According to MACE-MPA-0 (machine-learned potential), tetragonal Al8La2Ru in #123 has a modulus of rigidity (Hill average) of 58.76 GPa, an aggregate Young's modulus Y (VRH) of 141.6 GPa, an elastic stiffness coefficient c11 of 162.0 GPa, an elastic stiffness coefficient c12 of 36.94 GPa, an elastic stiffness coefficient c13 of 43.81 GPa and an elastic stiffness coefficient c33 of 146.4 GPa.
Experiment gives unstrained AsB (zinc blende, F-43m) a highest zone-centre phonon of 697.7 cm⁻¹ (single crystal, Raman spectroscopy). At the GFN1-xTB (tight binding) level, c-AsB (under +2.25% shear between [001] and [110]) (remark: without LO-TO splitting) shows a highest-frequency Γ mode without LO–TO splitting of 714 cm^-1.
According to DFT (PBE), cubic FeMnO8Ti4 in #216 (ε_biax = +2% in the (001) plane) has a magnetization M of 0.42 μB/atom.
Measurements on AsNb (I41md) find a volume of 17.39 Å³/atom (diffraction). At the DFT (PBEsol) level, tetragonal AsNb in #109 shows a volume of 17.1 Å^3/atom.
At the rigid-ion Morse (force field) level, tetragonal O4SiTi in #82 shows a modulus of rigidity (Hill average) of 34.40 GPa, an aggregate Young's modulus Y (VRH) of 93.34 GPa, an elastic stiffness coefficient c11 of 132.7 GPa, an elastic stiffness coefficient c12 of 96.48 GPa, an elastic stiffness coefficient c44 of 52.79 GPa and a Hill-averaged Poisson ratio of 0.357.
At the DFT (PBE) level, Pb2TeS in P4/mmm shows a lattice parameter along the a axis of 4.469 Å, a cell length c of 6.319 Å, a ρ_calc of 7.552 g/cc, an average nearest-neighbor distance of 3.160 Å, a distance from sulfur to the closest atom in its first coordination shell of 3.160 Å and a maximum first-shell S–neighbour separation r_max of 3.160 Å.
According to PBE+U, hexagonal BCEu3Ni7 in #194 has a formation energy per atom of -0.16 eV per atom.
At the HSEsol level, tetragonal As3GaIn2 in #119 (ε_biax = +1.2% in the (001) plane) shows a calculated lowest direct band-gap energy E_dir of 0.402 eV.
When unstrained O3PbSn (Fd-3m) is measured, the band gap is 2.8 eV (powder, UV-vis diffuse reflectance). According to HSEsol, cubic O3PbSn in #221 (in the unit cell of PbTiO3) has a calculated lowest direct band-gap energy E_dir of 4.045 eV.
According to vdW-DF, InAlO3 in Imma has a softest optical mode frequency at q = 0 (negative if unstable) of 53.33 cm^-1.
According to DFT (PBEsol), Li2MnF6 in Cmmm has a magnetization M of 0.33 μB/atom.
At the DFT (PBEsol) level, Hf5ZrN6 in P4/mmm shows a volume of 11.4 Å^3/atom.
At the DFT (PBE) level, triclinic ordered AlTa0.5Nb0.5N2O in #1 (ε_biax = +1% in the (001) plane) shows a lattice parameter along the a axis of 5.506 Å, a b of 5.892 Å, a cell length c of 5.798 Å, a ρ_calc of 4.132 g/cc, an average nearest-neighbor distance of 1.841 Å and a distance from aluminum to the closest atom in its first coordination shell of 1.773 Å.
As measured, unstrained PbTe (Fm-3m) has an electronic permittivity of 33 (300 K) and a refractive index of 5.67 (n_infinity, electronic long-wavelength limit). At the DFT (PBE) level, rock-salt PbTe in #225 (ε_biax = -1.5% in the (110) plane) (remark: doubtful) shows a direction-averaged optical dielectric constant of 27.85 and a long-wavelength refractive index n_∞ averaged over polarisation directions of 5.277.
At the PET-OMat-S (machine-learned potential) level, CoIrGeSi in Pmm2 shows a volume of 13.4 Å^3/atom.
At the DFT (PBEsol) level, monoclinic ordered In0.5Ga0.25Al0.25P in #8 shows a volume of 22.7 Å^3/atom.